Relaxed structures from a DFT study of interstitial Mn in ZrO2 (P42/nmc)

They can include metastable forms and reference structures, such as a clean host or a free molecule. Learned potentials proposed many of the starting structures, and made any amorphous part.

A periodic cell (1 Mn, 40 O and 20 Zr atoms, net moment 3 μB), relaxed in DD-RSH-CAM with forces of up to 0.14 eV/Å left:
61
Lattice="3.6008 7.2017 -5.2272 3.6008 7.2017 5.2272 7.2017 -3.6008 -5.2272" pbc="T T T"
O 9.865 2.725 -8.112
O 8.09 4.52 -7.56
Zr 9.925 4.485 -6.578
Zr 6.32 4.519 -6.501
O 6.287 2.687 -5.52
O 9.922 2.712 -5.52
O 6.304 6.338 -5.529
O 9.907 6.257 -5.483
O 13.507 9.847 -5.521
O 8.13 0.936 -4.967
O 4.521 4.461 -5.001
O 8.078 4.463 -4.967
O 8.201 8.098 -4.909
O 11.639 8.107 -4.94
Zr 8 -0.809 -3.909
Zr 4.521 2.691 -3.929
Zr 8.104 2.699 -3.917
Zr 4.409 6.197 -3.941
Zr 8.209 6.209 -3.909
Zr 11.715 6.321 -3.925
Mn 6.304 8.103 -3.906
Zr 11.705 9.901 -3.935
Zr 8.197 10.005 -3.941
O 6.262 -0.915 -2.851
O 9.9 2.634 -2.912
O 2.698 2.661 -2.918
O 6.307 2.766 -2.912
O 6.3 6.191 -2.946
O 9.947 6.316 -2.851
O 9.943 9.876 -2.884
O 6.306 10.012 -2.945
O 4.457 4.494 -2.369
O 8.151 11.708 -2.369
O 4.54 0.936 -2.349
O 8.047 0.9 -2.331
O 8.161 4.499 -2.331
O 4.534 8.103 -2.329
O 8.073 8.099 -2.327
O 11.719 8.081 -2.332
Zr 2.704 0.9 -1.437
Zr 6.298 4.527 -1.383
Zr 9.884 8.116 -1.351
Zr 6.309 11.675 -1.383
Zr 2.686 4.48 -1.273
Zr 6.276 0.895 -1.24
Zr 9.932 4.505 -1.241
Zr 6.304 8.102 -1.186
O 2.705 2.662 -0.3
O 6.302 2.755 -0.293
O 6.338 6.26 -0.273
O 9.903 6.344 -0.255
O 6.27 9.942 -0.272
O 4.485 4.54 0.226
O 0.806 0.901 0.318
O 8.169 4.495 0.287
O 4.531 8.098 0.294
O 8.076 8.104 0.294
Zr 4.484 6.31 1.298
Zr 8.094 6.28 1.302
O 6.307 6.339 2.309
O 4.468 8.066 2.879

A periodic cell (1 Mn, 40 O and 20 Zr atoms, charge -1, net moment 2 μB), relaxed in DD-RSH-CAM with forces of up to 0.14 eV/Å left:
61
Lattice="3.6008 7.2017 -5.2272 3.6008 7.2017 5.2272 7.2017 -3.6008 -5.2272" pbc="T T T"
O 9.855 2.706 -8.127
O 8.078 4.518 -7.57
Zr 9.95 4.506 -6.594
Zr 6.329 4.484 -6.503
O 6.282 6.302 -5.611
O 6.295 2.675 -5.507
O 9.887 2.743 -5.537
O 9.906 6.257 -5.465
O 13.522 9.845 -5.526
O 8.176 0.965 -5.004
O 4.52 4.447 -5.034
O 8.059 4.474 -4.955
O 8.126 8.027 -4.931
O 11.592 8.111 -4.926
Zr 4.388 6.192 -3.991
Zr 8.192 10.007 -3.961
Zr 8.007 -0.806 -3.923
Zr 4.517 2.689 -3.921
Zr 8.109 2.688 -3.923
Zr 8.216 6.201 -3.92
Zr 11.727 6.325 -3.903
Zr 11.682 9.895 -3.924
Mn 6.294 8.228 -3.692
O 6.291 6.157 -3.041
O 2.708 2.598 -2.915
O 9.91 2.648 -2.922
O 6.299 2.821 -2.932
O 9.931 6.276 -2.862
O 6.306 10.169 -2.872
O 6.249 -0.943 -2.802
O 9.969 9.808 -2.838
O 4.427 4.485 -2.412
O 8.203 11.791 -2.399
O 4.564 0.972 -2.332
O 8.025 0.99 -2.32
O 8.152 4.502 -2.316
O 11.723 8.006 -2.342
O 4.53 8.076 -2.326
O 8.081 8.054 -2.334
Zr 2.721 0.888 -1.432
Zr 6.258 4.51 -1.427
Zr 9.87 8.113 -1.356
Zr 6.337 11.672 -1.419
Zr 6.287 0.882 -1.23
Zr 2.673 4.496 -1.243
Zr 9.928 4.497 -1.245
Zr 6.309 8.109 -1.071
O 2.704 2.648 -0.31
O 6.292 2.756 -0.302
O 6.357 6.209 -0.287
O 9.905 6.319 -0.261
O 6.249 9.987 -0.212
O 4.417 4.579 0.157
O 0.863 0.856 0.32
O 8.216 4.472 0.304
O 4.492 8.094 0.311
O 8.131 8.099 0.303
Zr 4.502 6.29 1.292
Zr 8.131 6.26 1.299
O 6.341 6.43 2.254
O 4.476 8.072 2.91

A periodic cell (1 Mn, 40 O and 20 Zr atoms, charge +1), relaxed in DD-RSH-CAM with forces of up to 0.18 eV/Å left:
61
Lattice="3.6008 7.2017 -5.2272 3.6008 7.2017 5.2272 7.2017 -3.6008 -5.2272" pbc="T T T"
O 9.916 2.736 -8.15
O 8.114 4.504 -7.616
Zr 6.32 4.465 -6.559
Zr 9.958 4.512 -6.577
O 6.314 6.229 -5.588
O 6.268 2.677 -5.546
O 9.938 2.725 -5.544
O 9.855 6.326 -5.525
O 13.602 9.917 -5.543
O 8.079 0.952 -5.037
O 4.497 4.445 -5.027
O 8.124 4.447 -5.035
O 11.686 8.15 -5
O 4.749 8.101 -4.774
O 7.856 8.103 -4.775
Zr 8.087 -0.79 -3.997
Zr 8.104 2.697 -3.968
Zr 4.475 6.19 -4.003
Zr 8.12 6.192 -3.998
Zr 8.134 10.015 -3.998
Zr 4.507 2.701 -3.894
Zr 11.701 6.382 -3.898
Zr 11.707 9.903 -3.917
Mn 6.304 8.102 -3.385
O 6.294 6.101 -3.022
O 6.314 10.103 -3.024
O 6.341 -0.946 -2.906
O 2.684 2.629 -2.924
O 6.321 2.723 -2.921
O 9.888 2.677 -2.921
O 9.868 6.351 -2.907
O 9.897 9.863 -2.924
O 8.102 0.918 -2.398
O 4.464 4.455 -2.406
O 8.11 4.482 -2.4
O 11.696 8.098 -2.392
O 8.146 11.747 -2.405
O 4.545 0.92 -2.238
O 4.655 8.097 -2.215
O 7.955 8.107 -2.217
Zr 6.369 0.898 -1.36
Zr 6.267 4.476 -1.369
Zr 9.841 4.498 -1.355
Zr 6.344 11.723 -1.37
Zr 2.702 0.899 -1.306
Zr 2.688 4.535 -1.331
Zr 9.853 8.092 -1.346
Zr 6.306 8.103 -0.946
O 2.688 2.77 -0.362
O 6.203 2.681 -0.317
O 9.953 6.273 -0.3
O 6.329 6.22 -0.242
O 6.275 9.982 -0.243
O 8.118 4.453 0.227
O 4.505 4.555 0.198
O 4.497 8.129 0.377
O 8.106 8.069 0.378
Zr 8.113 6.219 1.332
Zr 4.503 6.293 1.337
O 6.325 6.373 2.303
O 4.46 8.085 2.987

A periodic cell (1 Mn, 40 O and 20 Zr atoms, charge +1, net moment 4 μB), relaxed in DD-RSH-CAM:
61
Lattice="3.6008 7.2017 -5.2272 3.6008 7.2017 5.2272 7.2017 -3.6008 -5.2272" pbc="T T T"
O 9.885 2.694 -8.141
O 8.117 4.519 -7.604
Zr 9.952 4.492 -6.559
Zr 6.336 4.497 -6.537
O 6.306 6.282 -5.575
O 6.312 2.684 -5.534
O 9.895 2.714 -5.535
O 9.834 6.308 -5.501
O 13.585 9.852 -5.532
O 8.107 0.938 -5
O 4.525 4.418 -5.042
O 8.1 4.462 -5.001
O 11.611 8.145 -4.982
O 8.017 8.111 -4.826
Zr 7.967 -0.77 -3.951
Zr 8.105 2.7 -3.957
Zr 4.394 6.116 -4.01
Zr 8.242 6.168 -3.95
Zr 8.213 10.085 -4.011
Zr 4.519 2.67 -3.885
Zr 11.729 6.386 -3.92
Zr 11.704 9.9 -3.926
Mn 6.304 8.101 -3.529
O 6.292 6.112 -3.015
O 6.315 10.091 -3.015
O 6.265 -0.865 -2.876
O 9.885 2.637 -2.913
O 2.679 2.651 -2.92
O 6.324 2.763 -2.913
O 9.943 6.267 -2.877
O 9.922 9.908 -2.913
O 8.054 0.898 -2.372
O 4.45 4.48 -2.417
O 8.156 4.501 -2.372
O 11.693 8.083 -2.376
O 8.159 11.723 -2.418
O 4.523 0.996 -2.274
O 4.539 8.144 -2.255
O 8.068 8.058 -2.253
Zr 6.282 4.527 -1.428
Zr 6.327 11.676 -1.427
Zr 2.704 0.901 -1.346
Zr 6.302 0.912 -1.291
Zr 2.672 4.502 -1.311
Zr 9.908 4.489 -1.293
Zr 9.857 8.108 -1.334
Zr 6.303 8.101 -0.982
O 2.702 2.719 -0.347
O 6.225 2.751 -0.304
O 9.975 6.292 -0.272
O 6.365 6.209 -0.239
O 6.241 9.993 -0.239
O 8.196 4.456 0.244
O 4.48 4.583 0.187
O 0.989 0.889 0.401
O 4.448 8.123 0.352
O 8.158 8.08 0.354
Zr 8.08 6.215 1.305
Zr 4.488 6.332 1.34
O 6.328 6.35 2.308
O 4.485 8.007 2.953

A periodic cell (1 Mn, 40 O and 20 Zr atoms, charge +1, net moment 2 μB), relaxed in DD-RSH-CAM with forces of up to 0.13 eV/Å left:
61
Lattice="3.6008 7.2017 -5.2272 3.6008 7.2017 5.2272 7.2017 -3.6008 -5.2272" pbc="T T T"
O 9.892 2.742 -8.127
O 8.098 4.51 -7.593
Zr 9.937 4.5 -6.571
Zr 6.322 4.49 -6.523
O 6.27 2.68 -5.534
O 9.933 2.715 -5.528
O 6.32 6.264 -5.543
O 9.873 6.308 -5.508
O 13.58 9.913 -5.518
O 8.08 0.943 -4.999
O 4.483 4.452 -5.003
O 8.119 4.45 -5.003
O 11.704 8.131 -4.972
O 7.976 8.101 -4.892
Zr 4.443 6.184 -3.961
Zr 8.158 6.196 -3.963
Zr 8.165 10.017 -3.97
Zr 8.047 -0.793 -3.947
Zr 4.508 2.686 -3.905
Zr 8.102 2.696 -3.933
Zr 11.711 6.355 -3.905
Zr 11.703 9.904 -3.925
Mn 6.324 8.104 -3.649
O 6.292 6.09 -2.958
O 6.307 10.117 -2.958
O 6.304 -0.948 -2.89
O 2.686 2.618 -2.91
O 9.893 2.645 -2.906
O 6.309 2.757 -2.911
O 9.895 6.352 -2.888
O 9.912 9.85 -2.9
O 8.057 0.919 -2.36
O 4.442 4.464 -2.382
O 8.143 4.483 -2.372
O 11.707 8.085 -2.359
O 8.163 11.739 -2.381
O 4.546 0.927 -2.321
O 4.611 8.103 -2.296
O 7.962 8.102 -2.335
Zr 2.706 0.9 -1.35
Zr 6.273 4.504 -1.373
Zr 9.862 8.097 -1.351
Zr 6.329 11.702 -1.371
Zr 6.317 0.905 -1.313
Zr 2.684 4.511 -1.294
Zr 9.873 4.493 -1.323
Zr 6.293 8.102 -1.052
O 2.709 2.736 -0.314
O 6.245 2.699 -0.293
O 6.323 6.259 -0.25
O 9.949 6.283 -0.284
O 6.286 9.944 -0.249
O 8.11 4.475 0.249
O 4.525 4.553 0.222
O 4.508 8.122 0.321
O 8.105 8.077 0.297
O 1.094 0.901 0.373
Zr 4.497 6.309 1.33
Zr 8.095 6.251 1.319
O 6.319 6.382 2.317
O 4.46 8.075 2.93

A periodic cell (1 Mn, 40 O and 20 Zr atoms, charge +1, net moment 4 μB), relaxed in DD-RSH-CAM with forces of up to 0.12 eV/Å left:
61
Lattice="3.6008 7.2017 -5.2272 3.6008 7.2017 5.2272 7.2017 -3.6008 -5.2272" pbc="T T T"
O 9.871 2.755 -8.095
O 8.08 4.531 -7.572
Zr 9.941 4.481 -6.598
Zr 6.326 4.533 -6.487
O 6.311 6.408 -5.576
O 6.265 2.676 -5.512
O 9.947 2.725 -5.515
O 9.934 6.23 -5.453
O 13.503 9.832 -5.516
O 8.156 0.937 -4.986
O 4.558 4.477 -5.037
O 8.057 4.461 -4.988
O 11.601 8.117 -4.939
O 8.256 8.094 -4.817
Zr 4.386 6.184 -3.953
Zr 8.223 10.021 -3.952
Zr 7.994 -0.779 -3.901
Zr 4.546 2.721 -3.935
Zr 8.102 2.7 -3.929
Zr 8.213 6.178 -3.903
Zr 11.679 6.35 -3.913
Mn 6.304 8.102 -3.909
Zr 11.704 9.902 -3.921
O 2.694 2.614 -2.962
O 6.289 6.145 -3.022
O 6.317 10.057 -3.023
O 9.885 2.59 -2.919
O 6.32 2.807 -2.917
O 9.938 9.849 -2.866
O 6.282 -0.959 -2.823
O 9.925 6.359 -2.821
O 4.425 4.467 -2.408
O 8.181 11.735 -2.406
O 4.581 0.943 -2.32
O 8.034 0.899 -2.342
O 8.172 4.5 -2.343
O 4.623 8.104 -2.273
O 7.987 8.098 -2.263
O 11.729 8.071 -2.346
Zr 2.701 0.899 -1.582
Zr 6.285 4.507 -1.435
Zr 9.866 8.122 -1.368
Zr 6.321 11.695 -1.435
Zr 2.679 4.467 -1.258
Zr 6.296 0.882 -1.193
Zr 9.91 4.517 -1.192
Zr 6.303 8.101 -1.028
O 2.7 2.591 -0.35
O 6.308 2.768 -0.288
O 6.344 6.223 -0.29
O 6.269 9.98 -0.289
O 9.876 6.372 -0.225
O 4.452 4.525 0.189
O 8.21 4.484 0.289
O 4.583 8.098 0.339
O 8.025 8.105 0.342
O 0.755 0.907 0.401
Zr 4.458 6.28 1.291
Zr 8.126 6.251 1.315
O 6.309 6.387 2.265
O 4.421 8.056 2.902

A periodic cell (1 Mn, 40 O and 20 Zr atoms, charge +2, net moment 1 μB), relaxed in DD-RSH-CAM:
61
Lattice="3.6008 7.2017 -5.2272 3.6008 7.2017 5.2272 7.2017 -3.6008 -5.2272" pbc="T T T"
O 9.908 2.737 -8.126
O 8.115 4.497 -7.611
Zr 6.316 4.472 -6.553
Zr 9.96 4.494 -6.559
O 6.324 6.22 -5.58
O 6.257 2.681 -5.518
O 9.953 2.711 -5.518
O 9.846 6.326 -5.501
O 13.624 9.923 -5.52
O 8.061 0.96 -5.039
O 4.486 4.433 -5.019
O 8.148 4.431 -5.04
O 11.697 8.156 -5.003
O 4.796 8.095 -4.727
O 7.813 8.1 -4.727
Zr 8.043 -0.758 -3.989
Zr 8.104 2.696 -3.957
Zr 4.441 6.145 -3.98
Zr 8.165 6.15 -3.99
Zr 8.165 10.051 -3.981
Zr 4.52 2.691 -3.868
Zr 11.713 6.398 -3.876
Zr 11.704 9.897 -3.903
Mn 6.304 8.098 -3.414
O 6.302 6.161 -3.03
O 6.305 10.034 -3.029
O 6.331 -0.951 -2.88
O 2.693 2.648 -2.901
O 6.333 2.712 -2.888
O 9.875 2.682 -2.888
O 9.875 6.346 -2.88
O 9.899 9.858 -2.898
O 8.107 0.891 -2.407
O 4.482 4.474 -2.4
O 8.102 4.502 -2.407
O 11.693 8.099 -2.382
O 8.126 11.722 -2.401
O 4.549 0.916 -2.22
O 4.68 8.083 -2.194
O 7.926 8.112 -2.193
Zr 6.374 0.893 -1.351
Zr 9.835 4.5 -1.352
Zr 2.703 0.896 -1.298
Zr 2.691 4.52 -1.327
Zr 6.275 4.473 -1.341
Zr 9.847 8.099 -1.331
Zr 6.333 11.724 -1.34
Zr 6.303 8.099 -0.883
O 2.688 2.774 -0.351
O 6.187 2.673 -0.292
O 9.963 6.268 -0.273
O 6.342 6.215 -0.215
O 6.266 9.981 -0.214
O 8.11 4.438 0.224
O 4.521 4.562 0.209
O 4.508 8.132 0.403
O 8.098 8.064 0.403
Zr 8.096 6.197 1.349
Zr 4.486 6.303 1.359
O 6.313 6.348 2.325
O 4.458 8.081 3.008

A periodic cell (1 Mn, 40 O and 20 Zr atoms, charge +2, net moment 5 μB), relaxed in DD-RSH-CAM:
61
Lattice="3.6008 7.2017 -5.2272 3.6008 7.2017 5.2272 7.2017 -3.6008 -5.2272" pbc="T T T"
O 9.887 2.746 -8.101
O 8.084 4.504 -7.573
Zr 9.949 4.468 -6.59
Zr 6.322 4.516 -6.484
O 6.275 6.352 -5.563
O 6.269 2.668 -5.499
O 9.94 2.725 -5.499
O 13.56 9.834 -5.498
O 9.891 6.242 -5.445
O 8.136 0.942 -4.989
O 4.528 4.435 -5.037
O 8.072 4.45 -4.989
O 11.601 8.136 -4.946
O 8.145 8.082 -4.785
Zr 4.372 6.115 -3.976
Zr 8.235 10.082 -3.978
Zr 7.944 -0.738 -3.906
Zr 4.547 2.687 -3.891
Zr 8.104 2.696 -3.923
Zr 8.264 6.13 -3.908
Zr 11.72 6.379 -3.902
Zr 11.704 9.898 -3.898
Mn 6.305 8.098 -3.773
O 6.305 6.147 -3.026
O 6.302 10.049 -3.027
O 2.694 2.628 -2.919
O 9.876 2.58 -2.894
O 6.332 2.813 -2.895
O 9.921 9.849 -2.874
O 6.267 -0.955 -2.826
O 9.94 6.349 -2.827
O 4.442 4.495 -2.413
O 8.166 11.701 -2.413
O 8.022 0.875 -2.347
O 4.571 0.963 -2.281
O 8.187 4.517 -2.348
O 11.726 8.091 -2.345
O 4.635 8.104 -2.218
O 7.972 8.091 -2.217
Zr 2.703 0.896 -1.484
Zr 6.286 4.514 -1.43
Zr 9.859 8.126 -1.363
Zr 6.322 11.682 -1.431
Zr 2.685 4.478 -1.256
Zr 6.294 0.883 -1.19
Zr 9.913 4.51 -1.191
Zr 6.303 8.098 -0.958
O 2.737 2.642 -0.336
O 6.25 2.761 -0.272
O 6.363 6.213 -0.253
O 6.246 9.983 -0.253
O 9.918 6.352 -0.217
O 4.479 4.56 0.19
O 8.207 4.459 0.28
O 0.864 0.913 0.442
O 4.575 8.108 0.386
O 8.032 8.087 0.385
Zr 8.088 6.217 1.325
Zr 4.459 6.306 1.337
O 6.311 6.366 2.308
O 4.436 8.031 2.947

A periodic cell (40 O and 20 Zr atoms), relaxed in DD-RSH-CAM with forces of up to 0.10 eV/Å left:
60
Lattice="3.6008 7.2017 -5.2272 3.6008 7.2017 5.2272 7.2017 -3.6008 -5.2272" pbc="T T T"
O 9.895 2.737 -8.14
O 8.083 4.518 -7.548
Zr 9.905 4.511 -6.565
Zr 6.307 4.5 -6.5
O 6.31 2.682 -5.526
O 9.888 2.729 -5.527
O 6.291 6.32 -5.532
O 9.893 6.29 -5.521
O 13.512 9.887 -5.526
O 8.142 0.906 -4.929
O 4.519 4.495 -4.944
O 8.064 4.507 -4.932
O 8.121 8.105 -4.93
O 11.655 8.112 -4.928
Zr 8.104 -0.899 -3.924
Zr 4.501 2.697 -3.917
Zr 8.107 2.703 -3.919
Zr 4.49 6.297 -3.935
Zr 8.097 6.302 -3.921
Zr 11.704 6.311 -3.92
Zr 8.104 9.911 -3.935
Zr 11.7 9.909 -3.923
O 6.303 -0.909 -2.907
O 2.7 2.661 -2.919
O 9.906 2.684 -2.913
O 6.301 2.758 -2.915
O 6.291 6.28 -2.92
O 9.898 6.326 -2.908
O 6.306 9.946 -2.918
O 9.903 9.875 -2.912
O 4.528 0.926 -2.322
O 8.085 0.926 -2.314
O 4.472 4.512 -2.329
O 8.118 4.514 -2.315
O 4.518 8.119 -2.322
O 8.079 8.103 -2.322
O 11.719 8.09 -2.318
O 8.131 11.722 -2.329
Zr 6.286 4.507 -1.353
Zr 2.706 0.905 -1.344
Zr 6.308 0.903 -1.274
Zr 2.693 4.511 -1.271
Zr 9.9 4.509 -1.28
Zr 6.296 8.106 -1.281
Zr 9.896 8.105 -1.344
Zr 6.318 11.709 -1.347
O 2.709 2.689 -0.3
O 6.289 2.731 -0.3
O 6.307 6.289 -0.304
O 9.909 6.326 -0.294
O 6.285 9.927 -0.304
O 0.875 0.907 0.299
O 4.468 4.517 0.284
O 8.144 4.505 0.297
O 4.517 8.108 0.293
O 8.078 8.109 0.289
Zr 4.506 6.313 1.307
Zr 8.107 6.306 1.302
O 6.309 6.366 2.305
O 4.482 8.107 2.909

A periodic cell (1 Mn, 40 O and 20 Zr atoms, charge +3, net moment 4 μB), relaxed in HSE06:
61
Lattice="3.6008 7.2017 -5.2272 3.6008 7.2017 5.2272 7.2017 -3.6008 -5.2272" pbc="T T T"
O 9.917 2.74 -8.117
O 8.106 4.476 -7.658
Zr 6.294 4.471 -6.574
Zr 9.958 4.472 -6.577
O 6.322 6.212 -5.582
O 6.238 2.682 -5.492
O 9.971 2.71 -5.49
O 9.868 6.309 -5.494
O 13.632 9.922 -5.512
O 8.064 0.98 -5.111
O 4.491 4.423 -5.076
O 8.143 4.411 -5.113
O 11.68 8.179 -5.058
O 4.792 8.1 -4.682
O 7.829 8.095 -4.692
Zr 8.212 6.114 -4.054
Zr 7.996 -0.721 -4.048
Zr 8.104 2.696 -3.988
Zr 4.415 6.117 -4.025
Zr 8.191 10.079 -4.03
Zr 11.721 6.441 -3.871
Zr 11.703 9.898 -3.899
Zr 4.552 2.71 -3.848
Mn 6.308 8.097 -3.325
O 6.317 6.27 -3.07
O 6.29 9.925 -3.069
O 6.335 -0.97 -2.872
O 2.709 2.679 -2.887
O 6.361 2.689 -2.86
O 9.847 2.705 -2.858
O 9.87 6.367 -2.872
O 9.888 9.852 -2.89
O 8.132 0.849 -2.476
O 4.53 4.505 -2.454
O 8.077 4.544 -2.479
O 8.078 11.691 -2.455
O 11.701 8.119 -2.428
O 4.551 0.917 -2.181
O 4.701 8.051 -2.083
O 7.898 8.142 -2.087
Zr 6.396 0.875 -1.375
Zr 9.81 4.518 -1.377
Zr 2.705 0.896 -1.293
Zr 2.712 4.522 -1.347
Zr 6.296 4.455 -1.329
Zr 9.848 8.12 -1.35
Zr 6.313 11.743 -1.327
Zr 6.3 8.099 -0.699
O 2.693 2.782 -0.353
O 6.181 2.676 -0.286
O 9.944 6.282 -0.266
O 6.373 6.178 -0.183
O 6.235 10.019 -0.181
O 8.129 4.416 0.168
O 4.517 4.573 0.151
O 4.529 8.132 0.488
O 8.078 8.064 0.482
Zr 8.086 6.155 1.354
Zr 4.454 6.283 1.379
O 6.297 6.317 2.34
O 4.456 8.082 3.053

A periodic cell (1 Mn, 40 O and 20 Zr atoms, charge +3, net moment 2 μB), relaxed in DD-RSH-CAM with forces of up to 0.17 eV/Å left:
61
Lattice="3.6008 7.2017 -5.2272 3.6008 7.2017 5.2272 7.2017 -3.6008 -5.2272" pbc="T T T"
O 9.917 2.74 -8.13
O 8.115 4.483 -7.645
Zr 6.303 4.466 -6.58
Zr 9.963 4.484 -6.567
O 6.334 6.195 -5.596
O 6.242 2.684 -5.517
O 9.967 2.708 -5.517
O 9.831 6.337 -5.507
O 13.661 9.938 -5.522
O 8.042 0.981 -5.097
O 4.479 4.42 -5.054
O 8.167 4.41 -5.098
O 11.701 8.183 -5.049
O 4.9 8.095 -4.615
O 7.709 8.1 -4.614
Zr 8.017 -0.718 -4.039
Zr 8.104 2.695 -3.986
Zr 4.426 6.111 -4.01
Zr 8.191 6.11 -4.042
Zr 8.178 10.086 -4.013
Zr 4.541 2.697 -3.855
Zr 11.723 6.434 -3.872
Zr 11.702 9.898 -3.895
Mn 6.304 8.096 -3.301
O 6.311 6.26 -3.076
O 6.296 9.933 -3.073
O 6.342 -0.959 -2.885
O 2.705 2.672 -2.899
O 6.353 2.68 -2.878
O 9.856 2.714 -2.878
O 9.865 6.354 -2.885
O 9.887 9.853 -2.902
O 8.145 0.857 -2.47
O 8.064 4.537 -2.471
O 4.519 4.502 -2.44
O 11.692 8.112 -2.416
O 8.088 11.694 -2.44
O 4.545 0.916 -2.16
O 4.735 8.062 -2.111
O 7.871 8.129 -2.109
Zr 6.406 0.882 -1.396
Zr 2.703 4.526 -1.353
Zr 9.802 4.511 -1.396
Zr 2.704 0.896 -1.265
Zr 6.28 4.458 -1.322
Zr 9.843 8.109 -1.339
Zr 6.329 11.74 -1.321
Zr 6.303 8.099 -0.757
O 2.682 2.799 -0.366
O 6.151 2.658 -0.295
O 9.978 6.257 -0.278
O 6.364 6.194 -0.193
O 6.245 10.004 -0.19
O 8.106 4.412 0.178
O 4.529 4.577 0.173
O 4.499 8.141 0.464
O 8.107 8.056 0.465
Zr 8.085 6.161 1.354
Zr 4.465 6.297 1.371
O 6.301 6.325 2.326
O 4.462 8.084 3.068

A periodic cell (1 Mn, 40 O and 20 Zr atoms, charge +3, net moment 4 μB), relaxed in DD-RSH-CAM with forces of up to 0.17 eV/Å left:
61
Lattice="3.6008 7.2017 -5.2272 3.6008 7.2017 5.2272 7.2017 -3.6008 -5.2272" pbc="T T T"
O 9.919 2.739 -8.13
O 8.108 4.479 -7.648
Zr 6.295 4.469 -6.578
Zr 9.964 4.473 -6.576
O 6.327 6.209 -5.601
O 6.236 2.683 -5.506
O 9.973 2.709 -5.506
O 9.86 6.31 -5.504
O 13.637 9.92 -5.523
O 8.056 0.982 -5.097
O 4.487 4.424 -5.064
O 8.153 4.409 -5.099
O 11.68 8.183 -5.045
O 4.8 8.099 -4.667
O 7.815 8.097 -4.671
Zr 7.995 -0.719 -4.051
Zr 8.212 6.111 -4.055
Zr 8.104 2.695 -3.984
Zr 4.415 6.114 -4.028
Zr 8.191 10.082 -4.032
Zr 11.721 6.445 -3.868
Zr 11.702 9.898 -3.895
Zr 4.551 2.712 -3.847
Mn 6.306 8.097 -3.33
O 6.316 6.275 -3.094
O 6.291 9.919 -3.093
O 6.337 -0.968 -2.884
O 2.708 2.681 -2.897
O 6.36 2.688 -2.871
O 9.848 2.706 -2.87
O 9.869 6.364 -2.884
O 9.886 9.854 -2.903
O 8.133 0.846 -2.466
O 8.076 4.547 -2.468
O 4.528 4.506 -2.448
O 11.7 8.116 -2.419
O 8.079 11.689 -2.448
O 4.551 0.918 -2.169
O 4.719 8.053 -2.067
O 7.883 8.139 -2.068
Zr 6.394 0.876 -1.375
Zr 2.711 4.524 -1.351
Zr 9.813 4.517 -1.376
Zr 2.704 0.896 -1.289
Zr 6.293 4.457 -1.33
Zr 9.842 8.12 -1.349
Zr 6.315 11.74 -1.328
Zr 6.301 8.099 -0.681
O 2.689 2.785 -0.372
O 6.176 2.677 -0.296
O 9.95 6.283 -0.276
O 6.376 6.176 -0.189
O 6.233 10.021 -0.188
O 8.128 4.412 0.181
O 4.521 4.572 0.163
O 4.532 8.132 0.5
O 8.074 8.064 0.497
Zr 8.086 6.15 1.357
Zr 4.455 6.281 1.38
O 6.297 6.316 2.33
O 4.457 8.081 3.062

A periodic cell (1 Mn, 40 O and 20 Zr atoms, charge +7, atomic moments summing to 2 μB), relaxed in r2SCAN with forces of up to 0.31 eV/Å left:
61
Lattice="3.6008 7.2017 -5.2272 3.6008 7.2017 5.2272 7.2017 -3.6008 -5.2272" pbc="T T T"
O 9.903 2.671 -7.9
O 8.065 4.514 -7.753
Zr 6.231 4.46 -6.601
Zr 9.631 4.599 -6.505
O 5.763 6.648 -5.57
O 6.359 2.681 -5.415
O 9.883 2.815 -5.358
O 13.669 9.958 -5.36
O 9.889 6.388 -5.323
O 8.2 1.004 -5.106
O 4.577 4.392 -5.12
O 7.937 4.675 -5.128
O 11.812 8.169 -5.074
O 7.783 8.098 -4.963
Mn 6.02 8.077 -4.385
Zr 4.636 2.603 -3.974
Zr 8.076 2.835 -4
Zr 11.783 6.416 -3.952
O 4.279 8.072 -3.973
Zr 7.952 -0.624 -3.925
Zr 4.383 5.963 -3.869
Zr 11.761 9.902 -3.885
Zr 8.331 6.326 -3.827
Zr 8.29 9.91 -3.843
O 6.273 6.707 -3.091
O 6.27 9.455 -3.117
O 2.785 2.697 -2.925
O 6.396 2.66 -2.764
O 9.805 2.709 -2.751
O 6.305 -0.964 -2.728
O 10.024 6.263 -2.741
O 9.984 9.981 -2.734
O 4.624 0.849 -2.515
O 8.034 4.647 -2.495
O 11.754 8.074 -2.487
O 8.004 11.614 -2.5
O 8.181 0.795 -2.431
O 4.578 4.481 -2.438
O 8.321 8.1 -2.443
Zr 2.727 0.858 -1.843
Zr 6.406 0.859 -1.393
Zr 9.82 4.492 -1.434
Zr 2.709 4.608 -1.313
O 4.518 8.1 -1.257
Zr 6.613 8.053 -1.253
Zr 10.044 8.061 -1.293
Zr 6.29 4.332 -1.222
Zr 6.316 11.793 -1.23
O 2.095 2.257 -0.364
O 6.364 6.188 -0.332
O 6.376 9.898 -0.334
O 9.98 6.233 -0.162
O 6.222 2.574 -0.112
O 4.319 4.358 0.14
O 8.127 4.374 0.089
O 8.183 8.02 0.172
O 4.604 8.087 0.2
Zr 8.114 6.153 1.208
Zr 4.354 6.188 1.316
O 6.274 6.208 2.288
O 4.45 8.02 2.596
